DFT results

compound & space group & system & theory & remark & result & measured \\
\hline
monoclinic ordered Hf$_{0.5}$Ti$_{2.5}$MoGa$_2$ & C2/m, No. 12 & (001) biaxial strain, ε = +1.6% & DFT-r2SCAN & - & a 8.806 Å; cell length b 6.936 Å; c-axis lattice parameter 6.808 Å; theoretical density 7.496 g/cm^3; mean nearest-neighbour distance 2.722 Å; shortest Hf nearest-neighbour distance 2.734 Å & - \\
Au4Sn & I-42m & - & DFT-HSE06 & - & average volume per atom 21.7 Å^3/atom & - \\
trigonal CdPt$_2$ & P$\bar{3}$m1, No. 164 & lattice fixed to that of Pt$_2$Ag & DFT-r2SCAN & - & electrical resistivity at 300 K 5.3 μΩ·cm & - \\
tetragonal GaAuCa$_4$ & P4/mmm, No. 123 & lattice fixed to that of Sr$_4$AuGa & LDA+SOC & - & electronic DOS in a window of about ±0.2 eV centered on the Fermi energy 0.807 states/eV per atom & - \\
Ta2NbB6 & P6/mmm & - & mBEEF & - & calculated VBM–CBM gap 0.00 eV & - \\
trigonal Zn$_5$CdSe$_3$Te$_3$ & P3m1, No. 156 & - & WC & doubtful: it includes the strain energy of another functional's geometry & E$_{form}$ -0.48 eV per atom & - \\
cubic BaPO$_3$ & Fm$\bar{3}$m, No. 225 & - & DFT (LDA) & - & average volume per atom 11.5 Å^3/atom & - \\
triclinic LiC$_2$HO$_2$ & P$\bar{1}$, No. 2 & -1.5% [100] uniaxial strain & DFT-r2SCAN & - & average volume per atom 9.6 Å^3/atom & unstrained LiC2HO2 (P-1): volume = 9.79 Å³/atom (120 K, diffraction) \\
orthorhombic GaAgZr & Amm2, No. 38 & - & PET-OMat-S (machine-learned potential) & - & arithmetic mean of the Voigt and Reuss shear moduli 45.74 GPa; aggregate Young's modulus Y (VRH) 119.8 GPa; maximum zone-centre phonon frequency ω$_{max}$ of the modelled cell 208.7 cm-1; Poisson's ratio (Voigt–Reuss–Hill average) 0.310; longitudinal wave speed c$_L$ in a polycrystal 4.549 km/s; polycrystalline transverse sound velocity 2.388 km/s & - \\
orthorhombic CSe$_2$ & Cmce, No. 64 & P = 6 GPa & PBEsol+D3(BJ) & without LO-TO splitting & highest phonon wavenumber at q = 0 (without LO–TO splitting) 1208 cm-1 & - \\
MgSc2SiO6 & R-3 & - & LAK & - & calculated lowest direct bandgap 5.394 eV & - \\
tetragonal NaLaOS & P4/nmm, No. 129 & - & DFT-HSE06 & doubtful & directionally averaged hole effective mass (harmonic mean) 0.807 m_0 & - \\
orthorhombic AlGa$_2$NSb$_2$ & Imm2, No. 44 & - & DFT-PBEsol & without LO-TO splitting & highest phonon wavenumber at q = 0 (without LO–TO splitting) 530 cm-1 & - \\
L12 Pd$_3$Fe & - & (110) biaxial strain, ε = +3% & MEAM (force field) & - & strain energy 18.41 meV atom⁻¹; mean in-plane stress σ$_∥$ (positive = tensile) 6.761 GPa & - \\
triclinic TlHGeF$_6$ & P1, No. 1 & lattice fixed to that of TlHSnF$_6$ & DFT-r2SCAN & - & calculated VBM–CBM gap 5.61 eV & - \\
rhombohedral In$_2$LaRbCl$_6$ & R3, No. 146 & - & SevenNet-l3i5 (machine-learned potential) & - & lowest optical phonon frequency at Γ (imaginary shown as negative) 19.40 cm-1 & - \\
PdAg$_2$I$_6$ & P$\bar{3}$1m, no. 162 & - & PET-MAD-S 1.6 (machine-learned potential) & - & arithmetic mean of the Voigt and Reuss shear moduli 6.26 GPa; aggregate Young's modulus Y (VRH) 17.84 GPa; stiffness matrix element C11 49.33 GPa; stiffness matrix element C12 32.05 GPa; stiffness matrix element C13 33.33 GPa; stiffness matrix element C33 58.96 GPa & - \\
infinite-layer CuCaO$_2$ & - & (110) biaxial strain, ε = -1.6% & MS-PBEl & - & electronic DOS in a window of about ±0.2 eV centered on the Fermi energy 0.172 states/eV per atom; average Fermi velocity 6.890 10⁵ m/s; strain energy 5.867 meV atom⁻¹; mean in-plane stress σ$_∥$ (positive = tensile) -4.573 GPa & - \\
cubic ordered Ba$_{0.5}$Ca$_{0.5}$Zn$_{0.5}$Mg$_{0.5}$ & F$\bar{4}$3m, No. 216 & - & DFT-r2SCAN & - & electronic mean free path ℓ at 300 K 3.066 nm & - \\
tetragonal AlWNbTi & P4mm, No. 99 & - & DFT-r2SCAN & - & E$_{form}$ -0.25 eV per atom & - \\
orthorhombic NaK$_2$I$_2$Br & Immm, No. 71 & - & DFT-PBEsol & - & lowest optical phonon frequency at Γ (imaginary shown as negative) -59.24 cm-1; average ε$_∞$ 2.965; long-wavelength refractive index n$_∞$ averaged over polarisation directions 1.722 & - \\
monoclinic RhLaLi$_2$O$_4$ & P2/m, No. 10 & - & SevenNet-l3i5 (machine-learned potential) & - & lowest optical phonon frequency at Γ (imaginary shown as negative) -205.7 cm-1 & - \\
hexagonal ordered Ge$_{0.5}$Si$_{0.5}$C & P$\bar{6}$m2, No. 187 & P = 1.5 GPa & r2SCANh & - & calculated lowest direct bandgap 2.396 eV & - \\
BaCuZnAl & R3m & - & DFT-PBEsol & without LO-TO splitting & highest phonon wavenumber at q = 0 (without LO–TO splitting) 311 cm-1 & - \\
hexagonal ZnCo$_3$ & P$\bar{6}$m2, No. 187 & - & HSE12 & - & net spin moment 1.41 Bohr magnetons per atom & - \\
orthorhombic Sb$_2$Ga$_3$BP$_6$ & Pmm2, No. 25 & - & DFT-r2SCAN & - & theoretical density 4.312 g/cm^3; mean nearest-neighbour distance 2.349 Å; a 3.698 Å; cell length b 3.709 Å; c-axis lattice parameter 18.23 Å; ⟨d$_{NN}$⟩ (Sb site, 4-fold coordination) 2.663 Å & - \\
orthorhombic Ge$_2$N$_2$O & Cmc2$_1$, No. 36 & - & OFR2 & - & average volume per atom 13.8 Å^3/atom & volume = 13.68 Å³/atom (diffraction) \\
Cd2Ge2P3Sb & C2 & - & PET-OMat-S (machine-learned potential) & - & E$_{form}$ -0.05 eV per atom & - \\
orthorhombic ordered Ge$_{0.5}$Si$_{0.5}$O$_2$ & Cmmm, No. 65 & - & DFT-r2SCAN & - & lowest optical phonon frequency at Γ (imaginary shown as negative) 195.7 cm-1; directionally averaged lattice thermal conductivity κ$_L$ at 300 K 52.49 W/m-K; directionally averaged lattice thermal conductivity at 300 K without isotope scattering 54.91 W/m-K & - \\
Mg3Zn2O5 & R-3m & - & DFT-PBEsol & - & lowest optical phonon frequency at Γ (imaginary shown as negative) 91.58 cm-1; average ε$_∞$ 3.841; directionally averaged lattice thermal conductivity κ$_L$ at 300 K 9.493 W/m-K; phonon thermal conductivity perpendicular to the c-axis at 300 K 11.11 W/m-K; phonon thermal conductivity along the c-axis at 300 K 6.269 W/m-K; directionally averaged lattice thermal conductivity at 300 K without isotope scattering 9.741 W/m-K & - \\
tetragonal ordered NaIn$_{0.5}$Ga$_{0.5}$Se$_2$ & I$\bar{4}$2m, No. 121 & - & DFT (LDA) & - & E$_{form}$ -0.75 eV per atom & - \\
L12 InNi$_3$ & - & +1% [110] uniaxial strain & DFT-PBEsol & - & electronic DOS in a window of about ±0.2 eV centered on the Fermi energy 1.039 states/eV per atom; average Fermi velocity 2.296 10⁵ m/s; spin polarisation near the Fermi level -46.45 %; highest spin moment of any atom 0.254 Bohr magnetons; strain energy 0.764 meV atom⁻¹; σ (uniaxial, tension positive) 1.886 GPa & - \\